At the r²SCAN level, MnAg$_6$Pt$_2$ (Immm) (spin-paired calculation) (remark: doubtful: it includes the strain energy of another functional's geometry) shows an E − E$_{FM}$ (FM-initialized reference) of 3534 meV per Mn atom.
When unstrained Gd2CuO4 (I4/mmm) is measured, the volume is 12.85 Å³/atom (diffraction). According to GGA-PBEsol, Gd$_2$CuO$_4$ (gadolinium cuprate) (I4/mmm) (uniaxial strain ε = -1.6% along [100]) has a cell volume per atom of 12.5 Å3/atom.
At the HLE17 level, CrPt6P (P4/mmm) shows a magnetic moment of 0.57 μ_B/atom.
At the MACE-MPA-0 (machine-learned potential) level, Sc$_4$PdPt$_3$ (R$\bar{3}$m) shows a min. optical phonon freq. at Γ (imag. as negative) of 52.82 cm⁻¹.
At the r²SCAN level, Ni$_2$Pd$_4$Cu$_3$In$_3$ (P3m1) (external pressure of 6 GPa) shows an a-axis length of 4.313 angstrom, a c-axis length of 10.56 angstrom, a calculated density of 10.52 g/cm^3, an average nearest-neighbor distance of 2.556 angstrom, a d$_{min}$(Pd–first shell) of 2.549 angstrom and a distance from palladium to the furthest atom in its first coordination sphere of 3.195 angstrom.
According to HISS, CoNi$_5$In$_2$ (I4/mmm) (remark: doubtful: the cell isn't fully relaxed) has a second-order elastic constant C$_{13}$ of 94.50 GPa, a second-order elastic constant C$_{33}$ of 131.3 GPa, a second-order elastic constant C$_{44}$ of 79.26 GPa, a maximum local spin moment of 1.999 Bohr magnetons, a Poisson's ratio from the Hill-averaged bulk and shear moduli of 0.327 and a longitudinal sound velocity v$_l$ (polycrystalline) of 4.335 km/s.
At the MACE-MPA-0 (machine-learned potential) level, Cd$_3$WN$_4$ (I$\bar{4}$2m) shows a B$_0$ of 112 GPa.
According to HSE06+D3, bromoform (CHBr3) (P63) (at 8 GPa) has a calculated E$_g$ of 4.43 eV.
According to r²SCAN, WPd$_4$ (R$\bar{3}$m) has a mean density of states in a window of roughly ±0.2 eV centred on E$_F$ of 1.086 states/eV per atom, a G$_H$ of 32.77 GPa, a VRH Young's modulus of 93.41 GPa, a second-order elastic constant C$_{11}$ of 277.7 GPa, a second-order elastic constant C$_{12}$ of 241.1 GPa and a second-order elastic constant C$_{13}$ of 121.1 GPa.
According to HSE, Pb$_2$Sn$_2$HgS$_5$ (Cm) (+1.5% (001) biaxial strain) has a distance from sulfur to the furthest atom in its first coordination sphere of 3.218 angstrom and a perpendicular strain ε$_⊥$ along the (001) normal of -1.164 %.
At the MS1 level, NbRh$_2$Fe (P4/mmm) shows a mean density of states in a window of roughly ±0.2 eV centred on E$_F$ of 0.715 states/eV per atom, a ⟨v$_F$⟩ of 3.148 10⁵ m/s, a DOS spin polarization near E$_F$ of -50.35 % and a maximum local spin moment of 2.979 Bohr magnetons.
At the r²SCAN level, HgCd2S2Se (P3m1) shows a second-order elastic constant C$_{33}$ of 88.88 GPa, a second-order elastic constant C$_{44}$ of 13.45 GPa, a Poisson's ratio from the Hill-averaged bulk and shear moduli of 0.374, a longitudinal sound velocity v$_l$ (polycrystalline) of 3.642 km/s, a v$_t$ (polycrystal) of 1.631 km/s and a Debye temperature Θ$_D$ from the average sound velocity of 183.1 K.
According to GGA-PBEsol, In8Ge3 (C2/m) (+1.2% biaxial strain in the (001) plane) has a calculated E$_g$ of 0.00 eV.
At the r²SCAN level, TiWO5 (C2/c) shows a hole effective mass m$_h$* harmonically averaged over directions of 2.481 m_0.
At the SevenNet-0 (machine-learned potential) level, BaBiSe$_2$F (P4/nmm) (+1.5% strain along [110], no Poisson relaxation) shows a strain energy E$_s$ of 1.491 meV/atom and a uniaxial stress (+ tensile, − compressive) of 1.120 GPa.
According to GGA-PBEsol, Sr$_3$In$_2$O$_6$ (I4/mmm) has a hole effective mass m$_h$* harmonically averaged over directions of 0.883 m_0.